With r2SCAN+D3(BJ), we obtain for ZrNBr (R-3m) a V/N of 18.7 A^3/atom. Experiment gives ZrNBr (Pmmn) a volume of 21.37 Å³/atom (diffraction). Calculations on cubic ZrAgZn₂ (F4̄3m) with HISS yield a V/N of 17.0 A^3/atom. With DFT-PBEsol, we obtain for vacancy-ordered double perovskite Rb₂TiBr₆ a V/N of 31.3 A^3/atom. Calculations on hexagonal SrZn₅ (P6/mmm) with DFT-r2SCAN yield a V/N of 18.2 A^3/atom. In experiments on SrZn5 (Pnma), the volume is 19.59 Å³/atom (diffraction). Calculations on tetragonal ordered CsNaSe₀.₅Te₀.₅ (P4mm) with DFT-PBEsol yield a V/N of 35.6 A^3/atom. Calculations on NbWSnP (Imm2) with r2SCAN+D3(BJ)-ATM yield a V/N of 17.6 A^3/atom. With DFT-HSE06, we obtain for orthorhombic TaWMo (Amm2) a V/N of 16.3 A^3/atom. With DFT-PBEsol, we obtain for monoclinic Cs₂ThSnS₄ (P2/m) a V/N of 30.5 A^3/atom. Calculations on cubic PdTl₂Br₆ (Fm3̄m) with DFT-r2SCAN yield a V/N of 30.4 A^3/atom. Calculations on monoclinic GaAlNSb (Cc) with PET-OMat-S (machine-learned potential) yield a V/N of 18.4 A^3/atom. With DFT-HSE06, we obtain for In2Al3As2Sb3 (R3m) a V/N of 29.0 A^3/atom. With DFT-r2SCAN, we obtain for scheelite LuVO₄ (-1.2% (110) biaxial strain) a V/N of 11.2 A^3/atom. In experiments on unstrained LuVO4 (I41/amd), the volume is 12.80 Å³/atom (298 K, diffraction).